DFT results

Within HSE, Au substituting for Sn in 2H-SnS2 in P-3m1 (1 in 9) (remark: doubtful: it includes the strain energy of another functional's geometry) is found to have a substitution energy E_sub of 2.64 eV.

tetragonal ordered Ba0.5Ca0.5Te2 in P4/nbm, tetragonal was studied in PET-MAD-S 1.6 (machine-learned potential) (remark: without LO-TO splitting), where its maximum zone-center phonon frequency (no LO-TO splitting) equals 181 cm^-1.

Within rev-vdW-DF2, monoclinic SbNS in P2_1/c, monoclinic (remark: doubtful) is found to have an effective mass of electrons of 0.63 m₀.

A neutral Se-on-Sn antisite (site 1 of 2) in TaSn3Se8 in P-3m1 (36-atom cell) was studied in rev-vdW-DF2, where its density of states within about 0.4 eV of the Fermi energy equals 0.237 states/eV per atom.

monoclinic MgMnIn4Se7S in Cm, monoclinic was studied in r²SCAN, where its density of states within about 0.4 eV of the Fermi energy equals 0.098 states/eV per atom, its degree of spin polarisation around E_F equals 89.80 % and its largest single-site spin moment (m_max) equals 4.350 Bohr magnetons.

Within HSE, In substituting for Ge in chalcopyrite ZnGeAs2 in I-42d (1 in 10) (remark: doubtful: it includes the strain energy of another functional's geometry) is found to have a substitution energy E_sub of 0.48 eV.

an orthorhombic ordered InP0.2As0.4Sb0.4(100) slab in Imm2, orthorhombic (film thickness 4.4 Å) was studied in PET-OMat-S (machine-learned potential), where its surface energy γ equals 0.34 J/m².

Within vdW-DF2, a neutral Zr-on-La antisite defect (Zr_La) in rhombohedral La6ZrO12 in R-3, rhombohedral (38-site supercell) is found to have a density of states within about 0.4 eV of the Fermi energy of 0.995 states/eV per atom.

Within HISS, a (001) thin film of Y6Ru5Ag (~7 Å thick ({110} of the parent cubic lattice)) is found to have a calculated band-gap energy of 0.00 eV.

Within GGA-PBEsol, an orthorhombic ZrIr2Si(001) slab in Cmcm, orthorhombic (film thickness 3.4 Å) is found to have a workfunction of 4.45 eV.

a tetragonal Na3AuO2(100) slab in P4_2/mnm, tetragonal (film thickness 4.8 Å) was studied in r²SCAN, where its valence band maximum below the vacuum level equals 3.32 eV.

monoclinic ordered Sc4CTe0.5Se0.5S in C2/m, monoclinic was studied in MACE-MPA-0 (machine-learned potential), where its bulk modulus equals 63 GPa.

trigonal Ni2H in P-3m1, trigonal was studied in GGA-PBEsol, where its average volume per atom equals 7.6 Å³ per atom.

Within r²SCAN, a (100) thin film of HfNbAg (thickness ~8 Å, Li replacing the outermost Ag atoms) is found to have a workfunction of 3.28 eV.

N substituting for As (site 6 of 6) in In2Ga2PAs3 in Pm (1 in 12) was studied in r²SCAN+rVV10, where its substitution energy E_sub equals 1.48 eV.

a trigonal SrAu2AgZn2(11-20) slab in P-3m1, trigonal (film thickness 8.9 Å) was studied in r²SCAN+D4, where its workfunction equals 3.75 eV.

A neutral native Co interstitial (Co_i) in tetragonal MoCo3Si5 in I-4m2, tetragonal (36-site supercell) was studied in r²SCAN, where its density of states within about 0.4 eV of the Fermi energy equals 0.217 states/eV per atom.

CuCd2GaSe4 in Pmn21 was studied in GGA-PBEsol, where its average volume per atom equals 24.7 Å³ per atom.

Within MACE-MPA-0 (machine-learned potential), tetragonal calcium titanium oxide in I4/mcm, tetragonal is found to have an average volume per atom of 11.5 Å³ per atom. In the lab, CaTiO3 (I4/mcm) shows a volume of 11.76 Å³/atom (298 K, diffraction).

A (001) thin film of MoNi2 (approximately 8 Å in thickness, {0001}-oriented in the parent hexagonal frame, palladium in place of the outermost nickel) was studied in GGA-PBEsol, where its calculated band-gap energy equals 0.00 eV.

Within rMS-RPBEl, a neutral Fe-on-Ta antisite defect (Fe_Ta) in cubic TaFe4In in F-43m, cubic (24-atom cell, chemical potentials of the pure elements) (remark: doubtful: it includes the strain energy of another functional's geometry) is found to have a defect formation enthalpy ΔH_f of 1.10 eV.

Ta2Pt9Ni in P4/mmm was studied in r²SCAN, where its a equals 3.941 angstrom and its cell length c equals 11.73 angstrom.

The (100) surface of Mg2Zn3S5 in Imm2 (5.8 Å film) was studied in r²SCAN, where its CBM depth below vacuum equals 2.99 eV.

Within HSE12s, a sheet of CdSnSCl2 in Cmcm (2 layers) is found to have a calculated band-gap energy of 3.49 eV. When bulk CdSnSCl2 (orthorhombic) is measured, the band gap is 2.87 eV.